Calculated properties

(H₃O)₂ThBr₆ [No. 150]
functional: r²SCAN+rVV10
theoretical smallest valence-to-conduction band separation at the same k-point: 3.68 eV

rutile manganese(II) fluoride [No. 136]
functional: r²SCAN+U
theoretical smallest valence-to-conduction band separation at the same k-point: 3.69 eV
experiment: band gap 9.0 eV (rutile)

BaAg₂SiSe₄ [No. 23]
functional: HSE06 hybrid DFT
theoretical smallest valence-to-conduction band separation at the same k-point: 1.44 eV

K₃CuO₂ [No. 72]
functional: HSE06 hybrid DFT
theoretical smallest valence-to-conduction band separation at the same k-point: 3.20 eV

yttrium oxyborate (Y₃BO₆) [No. 36]
functional: PBE0
theoretical smallest valence-to-conduction band separation at the same k-point: 6.95 eV
crystallographic density Dx: 5.12 g/cm^3

Au₁₂S₅Br₂ [No. 121]
functional: HSE06 hybrid DFT
theoretical smallest valence-to-conduction band separation at the same k-point: 1.89 eV

CsLiHg2S3 [R3m]
functional: HSE06 hybrid DFT
theoretical smallest valence-to-conduction band separation at the same k-point: 1.39 eV

CuBS₂ [No. 115]
functional: r2SCAN meta-GGA
theoretical smallest valence-to-conduction band separation at the same k-point: 1.15 eV
experiment: CuBS2 (I-42d): band gap 3.61 eV (powder, UV-Vis diffuse reflectance)

lithium thiogallate (LiGaS₂) [No. 26]
functional: HSE06 hybrid DFT
theoretical smallest valence-to-conduction band separation at the same k-point: 3.40 eV
experiment: LiGaS2 (orthorhombic Pna21): band gap 4.15 eV (single crystal, optical absorption)

Ba₃Fe₂O₅(OH)₄ [No. 1]
functional: r²SCAN+rVV10
theoretical smallest valence-to-conduction band separation at the same k-point: 0.79 eV

RaHfF₆ [No. 148]
functional: HSE06 hybrid DFT
theoretical smallest valence-to-conduction band separation at the same k-point: 9.63 eV

Au₆IBr₃ [No. 63]
functional: HSE06 hybrid DFT
theoretical smallest valence-to-conduction band separation at the same k-point: 2.30 eV

MnTi₂O₄ [No. 88]
functional: r²SCAN+U
theoretical smallest valence-to-conduction band separation at the same k-point: 0.89 eV

CsLiAu₂S₂ [No. 67]
functional: HSE06 hybrid DFT
theoretical smallest valence-to-conduction band separation at the same k-point: 2.75 eV

lithium aluminum oxide (LiAlO₂) [No. 227]
functional: HSE06 hybrid DFT
theoretical smallest valence-to-conduction band separation at the same k-point: 8.37 eV
crystallographic density Dx: 3.48 g/cm^3
E_compound − E_competing phases: 9 meV per atom
experiment: LiAlO2 (γ-NaAlO2 type, P41212): density 2.56 g/cm³

baddeleyite-type NbON [P21/c]
functional: HSE06 hybrid DFT
theoretical smallest valence-to-conduction band separation at the same k-point: 2.86 eV
experiment: NbON (P21/c): band gap 2.1 eV (film)

lithium metaborate (LiBO₂) [No. 92]
functional: HSE06 hybrid DFT
theoretical smallest valence-to-conduction band separation at the same k-point: 9.64 eV
experiment: LiBO2 (P21/c): optical gap 7.56 eV (vacuum-UV transmission cutoff)

mercury gallium telluride (HgGa₂Te₄) [No. 12]
functional: HSE06 hybrid DFT
theoretical smallest valence-to-conduction band separation at the same k-point: 0.99 eV

TlAgZn₂Te₄ [No. 121]
functional: HSE06 hybrid DFT
theoretical smallest valence-to-conduction band separation at the same k-point: 0.89 eV

strontium iodide (SrI₂) [No. 60]
functional: HSE06 hybrid DFT
theoretical smallest valence-to-conduction band separation at the same k-point: 5.06 eV

AlHSe [No. 61]
functional: r²SCAN+rVV10
theoretical smallest valence-to-conduction band separation at the same k-point: 3.98 eV

BaMnBeAs₂ [No. 119]
functional: r2SCAN meta-GGA
theoretical smallest valence-to-conduction band separation at the same k-point: 0.91 eV

CsAl(OH)₄ [No. 85]
functional: GGA-PBE
theoretical smallest valence-to-conduction band separation at the same k-point: 4.72 eV

IrTe6Br3 [R-3c]
functional: HSE06 hybrid DFT
theoretical smallest valence-to-conduction band separation at the same k-point: 1.91 eV